Volume: theory against experiment

C12H12Dy2N2O16 (P-1). Calculations give 9.74 Å³/atom with r²SCAN+rVV10. Experiment gives 10.18 Å³/atom (298 K, diffraction).

AgGaP2Se6 (Pbca). Calculations give 25.66 Å³/atom with r²SCAN+rVV10. Measurements give 25.56 Å³/atom (diffraction).

D022 HfGa3 (I4/mmm). Calculations give 16.79 Å³/atom with r2SCAN and 17.3 Å³/atom with PBE. Experiment gives 17.01 Å³/atom (diffraction).

CH2ON4 (P41212). Calculations give 9.88 Å³/atom with r²SCAN+rVV10. In the lab it is 10.51 Å³/atom (296 K, diffraction).